According to PET-OMat-S (machine-learned potential), Na₂SnI₄ (space group Cmmm) has a lowest optical phonon at the zone centre (negative if imaginary) of 34.00 cm⁻¹.
According to HSE06, NbRh₂Fe (space group P4/mmm) has a calculated band gap of 0.0 eV.
At the PET-MAD-S 1.6+D3(BJ) (machine-learned potential) level, Ag3AsS4 (space group Pmn21) (+2.25% shear strain between [100] and [010]) shows an energy relative to the unstrained cell of 0.373 meV/atom and a shear stress of 0.238 GPa.
According to r2SCAN+D3(BJ), C₂N₂Se (space group Cmce) (4 GPa) has a volume of 17 Å³ per atom. Experiment gives C2N2Se (Pbca) at ambient pressure a volume of 20.38 Å³/atom (diffraction).
According to HISS, cubic Laves phase UAl₂ (ε = +3% along [001], all other strain components zero) has a calculated band gap of 0.0 eV. As measured, unstrained UAl2 (Fd-3m) has a band gap of 0 eV (a metal, no gap).
At the HSE06 level, Sr₂TiPtO₆ (space group Fm-3m) shows a calculated band gap of 2.7 eV.
According to SCAN+rVV10, CoC4N2H4Br2 (space group Cmmm) has a largest spin moment on one atom of 2.570 μB.
According to PET-OMAD-S (machine-learned potential), Sr₂HgSn (space group Pm-3m) has a bulk modulus of 32 GPa.
According to PBEsol, TiSi4C5 (space group R3m) has an energy of formation of -0.2 eV per atom.
At the N12 level, Rh₅Pd (space group P-3m1) shows a density of states within about 0.2 eV of the Fermi level of 1.486 states/eV per atom.
According to PBEsol+SOC, TaNiCo₂ (space group P4/mmm) has a calculated band gap of 0.0 eV.
At the BLYP level, Ca₃AsBrCl₂ (space group P4/mmm) (lattice fixed to that of Ca₃PBrCl₂) shows a calculated band gap of 1.8 eV.
At the PBEsol level, In₂GaSb₃ (space group C2/c) shows a density of states within about 0.4 eV of the Fermi level of 0.565 states/eV per atom and an energy relative to the Immm order of -1.730 meV/atom.
At the r²SCAN level, Mg₄S₂SeTe (space group I-42m) shows a mean electron mass of 0.29 electron masses.
According to PBEsol, K₂PbCl₄ (space group C2/m) has a density of 3.297 g/cm³, a mean distance to the nearest neighbour of 2.944 Å, a lattice constant a of 14.10 Å, a lattice constant b of 4.118 Å, a lattice constant c of 8.682 Å and a β of the conventional cell of 121.4 °.
At the PBEsol+DMFT level, CrHfPt₆ (space group P4/mmm) shows a largest lasting moment of a d shell in the paramagnet of 3.768 μB and a largest instantaneous moment of a d shell of 3.954 μB.
At the MACE-MPA-0 (machine-learned potential) level, IrCo2 (space group P-3m1) (+1.6% biaxial strain in the (0001) plane) shows a volume of 13 Å³ per atom.
At the HSE06 level, Sn₅GeN₈ (space group R-3m) shows a calculated band gap of 1.5 eV.
According to r²SCAN, MgSc₄Ag₂Zn (space group R-3m) has a density of states within about 0.2 eV of the Fermi level of 0.817 states/eV per atom, a shear modulus (Hill average) of 33.67 GPa, a Young's modulus (Hill average) of 87.96 GPa, an elastic constant C11 of 132.2 GPa, an elastic constant C12 of 55.96 GPa and an elastic constant C13 of 39.51 GPa.
At the PET-OMat-S (machine-learned potential) level, Mn₃Al₅ (space group Cmmm) (biaxial ε∥ = +0.75%, (001) plane) shows an energy relative to the unstrained cell of 0.887 meV/atom and a mean in-plane stress, positive in tension of 1.350 GPa.
At the rSCAN level, BiFeO₃ (space group R-3c) shows a largest spin moment on one atom of 4.146 μB. In experiments on BiFeO3 (R3c), the ordered moment is 3.8 μB (for Fe, approximate).
At the r2SCAN-L level, Ca₂PtRhSi₂ (space group P2₁/m) shows a density of states within about 0.4 eV of the Fermi level of 0.568 states/eV per atom.
At the optB86b-vdW level, Ca₂LuPt₇P₃ (space group I-4m2) shows a calculated band gap of 0.0 eV.
At the LDA level, Mo₂Mn (space group I4/mmm) (remark: not the ground state) shows a density of states within about 0.2 eV of the Fermi level of 1.278 states/eV per atom, a mean Fermi velocity of 3.756 10⁵ m/s, a spin polarisation near the Fermi level of 20.22 % and a largest spin moment on one atom of 0.440 μB.
At the PET-OMat-S (machine-learned potential) level, L12 Ni₃Sn (-2.4% strain applied along the [001] axis) shows an energy relative to the unstrained cell of 3.290 meV/atom and a uniaxial stress, positive in tension of -3.304 GPa.
According to PBEsol, Ir₄NiCu (space group P3m1) (lattice fixed to that of Co₄NiCu) has a reflectance at 589 nm of 73.14 %, a refractive index at 589 nm of 2.759, an extinction coefficient at 589 nm of 5.192, a refractive index at 193 nm of 1.227 and an extinction coefficient at 193 nm of 2.562.
According to PET-OMat-S (machine-learned potential), KBaI₂Br (space group Pmmm) (at 1.5 GPa, starting from Pmmm) has a volume of 48 Å³ per atom.
According to r²SCAN, FeRuZn6 (space group Cmcm) has a volume of 13 Å³ per atom.
At the HISS+SOC level, δ-AuSn shows a density of states within about 0.2 eV of the Fermi level of 0.289 states/eV per atom and a mean Fermi velocity of 12.71 10⁵ m/s.
According to HSE06, ZrIrCo₄ (space group F-43m) (remark: doubtful: it includes the strain energy of another functional's geometry) has an energy of formation of -0.3 eV per atom.
At the r2SCAN0 level, Cs2PbO2 (space group P-1) shows a calculated band gap of 3.6 eV.
At the EAM (force field) level, Ti₃Ag (space group Pm-3m) (remark: without LO-TO splitting) shows a top optical phonon of 261 cm⁻¹.